Simulation summary

- monoclinic WMo2Ge6 (C2/m, No. 12), neutral W_Ge center (next to 5 Ge, 3 Mo and 2 W), 27-atom cell: GGA-PBEsol average DOS within approximately ±0.4 eV of the Fermi level 0.318 states/eV per atom
- Si3Ge9N16 (P1), Sn substituting for Ge (site 2 of 9), 1 in 9: RPBE (remark: doubtful: it includes the strain energy of another functional's geometry) substitutional energy 1.16 eV
- hexagonal YSc (P-6m2, No. 187): GGA-PBEsol average DOS within approximately ±0.2 eV of the Fermi level 1.902 states/eV per atom, average electron speed at the Fermi level 2.608 10⁵ m/s
- hexagonal MoNbSe4 (P-6m2, No. 187), W_Mo center, 1 in 4: GFN1-xTB (tight binding) average DOS within approximately ±0.4 eV of the Fermi level 0.534 states/eV per atom
- monoclinic ZrTi2N3 (C2/m, No. 12), (100) face, 6.5 Å film: LDA average DOS within approximately ±0.2 eV of the Fermi level 0.418 states/eV per atom
- rhombohedral BiSb (R3m, No. 160), (11-20) face, 6.6 Å film: GGA-PBEsol ionization energy 4.37 eV
- Zn5SSe4 (I-4m2): GGA-PBEsol (remark: without LO-TO splitting) highest optical phonon frequency at Γ 300 1/cm
- W2PN3 (Cm): r²SCAN speed of sound (shear waves, polycrystal) 3.895 km s⁻¹, Debye temperature from elastic wave velocities 579.6 K
- ScAlGa2O6 (Cm): GGA-PBE (remark: doubtful: it includes the strain energy of another functional's geometry) ΔE_f -2.42 eV/atom
- Mo2TeS3, sheet: GGA-PBEsol computed E_g 1.56 eV
- Ni: GGA-PBEsol average DOS within approximately ±0.4 eV of the Fermi level 1.524 states/eV per atom, spin polarization near E_F -65.84 %, maximum local spin moment 0.635 μ_B, direction-averaged ω_p 7.217 eV, ρ_0λ averaged over transport directions 3.924 10⁻¹⁶ Ω m² [experimental value: ordered moment 0.6 μB (for Ni, reduced to saturation at 0 K), plasma energy 4.88 eV (Drude fit by eye to infrared optical constants); Ni (Fm-3m): product of resistivity and mean free path 18.3 10⁻¹⁶ Ω m² (film, 295 K, by Fuchs' model, Fuchs-Sondheimer fit of resistivity against thickness)]
- trigonal HfWN (P31m, No. 157), B_N center (site 2 of 2), 1 in 9: WC average DOS within approximately ±0.4 eV of the Fermi level 0.316 states/eV per atom